CuGa₄AlTe₈ (P4̄2m, #111), +1.5% uniaxial strain along [001]; DFT (r2SCAN); volume 30.7 Å³/atom
BaCo₂Ge (P6₃/mmc, #194); DFT (LDA) (remark: doubtful); volume 19.3 Å³/atom
ordered TiP₀.₅Sb₀.₅ (P6₃/mmc, #194), -1% uniaxial strain along [11-20]; LDA+SOC; volume 17.0 Å³/atom
Cr₂MoSe₄Te₂ (P3m1, #156), at 4.5 GPa; BEEF-vdW (remark: not the ground state; doubtful); volume 20.5 Å³/atom
La₄IrRh₃Au₂ (Cm, #8), +1.5% uniaxial strain along [100]; hybrid DFT (HSE06); volume 23.4 Å³/atom
PtPdGeSi (P4mm); rSCAN; volume 15.2 Å³/atom
MgWN2 (P63/mmc); DFT (PBEsol); volume 9.6 Å³/atom
mitrofanovite Pt₃Te₄, at 1 GPa; DFT (PBEsol); volume 22.8 Å³/atom; vs measured: Pt3Te4 (R-3m) at ambient pressure: volume 23.21 Å³/atom (diffraction)